DFT results

Sc2Si (space group Pnma) by r²SCAN, at 300 K with vibrations → equilibrium volume at 300 K (r2SCAN + phonons) 20.67 Å³/atom
Ga4CdAs4S (space group R3m) by r²SCAN, at 300 K with vibrations → equilibrium volume at 300 K (r2SCAN + phonons) 23.37 Å³/atom
LiAlSi (space group F-43m) by r²SCAN, at 300 K with vibrations → equilibrium volume at 300 K (r2SCAN + phonons) 17.53 Å³/atom; vs experiment: volume = 17.38 Å³/atom (diffraction)
MnCd2Te3 (space group P3m1) by r²SCAN, at 300 K with vibrations → equilibrium volume at 300 K (r2SCAN + phonons) 34.17 Å³/atom
moganite (SiO2) (space group C2/c) by r²SCAN, at 300 K with vibrations → equilibrium volume at 300 K (r2SCAN + phonons) 12.85 Å³/atom; vs experiment: volume = 12.67 Å³/atom (298 K, diffraction)
Ti2Si (space group I4/mcm) by r²SCAN, at 300 K with vibrations → equilibrium volume at 300 K (r2SCAN + phonons) 15.56 Å³/atom
IrLaP (space group I4_1md) by r²SCAN, at 300 K with vibrations → equilibrium volume at 300 K (r2SCAN + phonons) 20.82 Å³/atom
Al4Zr2C5 (space group R-3m) by r²SCAN, at 300 K with vibrations → equilibrium volume at 300 K (r2SCAN + phonons) 12.15 Å³/atom; vs experiment: Al4Zr2C5 (R3m): volume = 11.86 Å³/atom (diffraction)